First-principles data

| compound | space group | case | theory | calculated band gap [eV] | experiment |
|---|---|---|---|---|---|
| Cs2K2CdAsP | R-3m | R-3m order with 0% unlike pairs | HSE06 | 1.22 | - |
| Cd2LuSbO6 | C2/m | - | mBJ | 3.56 | - |
| Mg3Hg4Se2Te5 | R3m, No. 160 | - | r2SCAN-L | 0.16 | - |
| I | I4/mmm | at 4 GPa | PBEsol+D3(BJ) | 0.00 | I2 (orthorhombic) at ambient pressure: band gap 1.3 eV (approximate value) |
| TiSn2 | Fddd, No. 70 | in the MoSn2 lattice | HSEsol | 0.00 | - |
| V4Zn4Co | I4/mmm | on the lattice of V4CoNi4 | PBEsol | 0.00 | - |
| TiAu4 | Pnma, No. 62 | (001) in-plane biaxial strain of -0.75% | HSE06 | 0.00 | - |
| Hf2Ni2AlAs | I-42d | - | r2SCAN+rVV10 | 0.66 | - |
| Pd8Sn2Bi | C2/m, No. 12 | uniaxially strained by +1.6% along [100] | BEEF-vdW | 0.00 | - |
| Ba2AgAuTe2F2 | P-4m2, No. 115 | - | DD-RSH-CAM | 2.10 | - |
| Si2GeO6 | C2, No. 5 | - | GW (G₀W₀@PBE) | 7.83 | - |
| MnAlGe (manganese aluminum germanide) | I4mm, No. 107 | - | PBEsol | 0.31 | MnAlGe (P4/nmm): band gap 0 eV (metallic, no gap) |
| GeClBr | C2/m, No. 12 | P = 4 GPa | HSE06 | 2.93 | - |
| Ga2AlPAs2 | Imm2, No. 44 | - | HSE06 | 2.07 | - |
| Pb2CdBr6 | P-31m | - | HSEsol | 3.55 | - |
| MgHg3S2Se2 | R3m, No. 160 | - | HSE06 | 0.50 | - |